Computed values

B<sub>4</sub>C<sub>2</sub>Ce in I4/mmm, #139; DFT (PBE); energy of formation -0.20 eV/atom
CoAlF₆ in R-3, no. 148, spin polarisation off; r2SCAN+U; volume 10.3 Å³/atom
CsF<sub>6</sub>Sb in R-3, #148; DFT (PBE); volume 20.6 Å³/atom; vs experimental value: volume 18.62 Å³/atom (diffraction)
magnesium beryllium aluminum boride (MgBeAlB<sub>13</sub>) in C2/m, #12; r2SCAN meta-GGA; energy of formation -0.03 eV/atom
Ba<sub>2</sub>BrLuO<sub>3</sub> in P4/nmm, #129; HSE06 hybrid DFT; calculated band gap 4.88 eV
strontium copper oxide (Sr<sub>2</sub>CuO<sub>3</sub>) in Pmmm, #47; r2SCAN meta-GGA; net moment 0.00 μB/atom
barium magnesium silicide (BaMg<sub>2</sub>Si<sub>2</sub>) in I4/mmm, #139; DFT (PBE); density 3.35 g/cm³; energy above competing phases -8 meV/atom; cohesive energy 3.15 eV/atom; states at Fermi level 0.24 per eV per atom
cesium rhodium fluoride (CsRhF<sub>6</sub>) in R-3, #148; r2SCAN meta-GGA; density 4.17 g/cm³; energy above competing phases -72 meV/atom; cohesive energy 3.51 eV/atom